First-principles data

tetragonal PbSnCdSe<sub>3</sub> (I4mm); WC; volume: 26.3 Å^3/atom
RhRu6 (R-3m); DFT-PBEsol; calculated VBM–CBM gap: 0.00 eV
rhombohedral InGa<sub>6</sub>Sb<sub>4</sub>As<sub>3</sub> (R3m); DFT-HSE06 (remark: doubtful: it includes the strain energy of another functional's geometry); E<sub>form</sub>: -0.27 eV/atom
tetragonal ordered Cd<sub>0.8</sub>Zn<sub>0.2</sub>O (I4); DFT-HSE06; calculated min. direct gap: 2.152 eV; vs experimental value: Cd0.8Zn0.2O (alloy, Fm-3m): optical gap = 2.52 eV (film, Optical gap)
orthorhombic IrFeZn<sub>6</sub> (Pmm2); MACE-MPA-0 (machine-learned potential) (remark: not the ground state; without LO-TO splitting); highest-frequency Γ mode without LO–TO splitting: 209 cm-1
monoclinic ordered Mg<sub>2</sub>Cd<sub>0.5</sub>Hg<sub>0.5</sub>BeSe<sub>4</sub> (Pm); DFT-PBEsol; electron effective mass: 0.14 m₀
cubic ScAgIn<sub>2</sub> (Fm-3m); DFT-PBEsol; volume: 20.5 Å^3/atom
tetragonal RbCuWO<sub>4</sub> (I-4), (001) plane strained biaxially by -1.5%; DFT-PBEsol; volume: 18.2 Å^3/atom
trigonal Ba<sub>3</sub>SrNb<sub>2</sub>O<sub>9</sub> (P-3m1), strained +6.75% in shear between [0001] and [11-20]; DFT-PBEsol (remark: doubtful); electron effective mass: 0.77 m₀
L12 VPd<sub>3</sub>, moments aligned ↑↑↓↓; DFT-r2SCAN; mean density of states in a window of roughly ±0.4 eV centred on E<sub>F</sub>: 0.907 states/eV per atom; largest local magnetic moment (spin contribution): 1.693 μ_B; energy relative to the ferromagnetically initialized solution: 19.97 meV per V atom
cubic Li2ScRuO6 (Fm-3m, no. 225); DFT-PBEsol; volume: 11.7 Å^3/atom
tetragonal Zr<sub>2</sub>WSi<sub>2</sub> (P4/mbm); DFT-PBEsol; E<sub>form</sub>: -0.81 eV/atom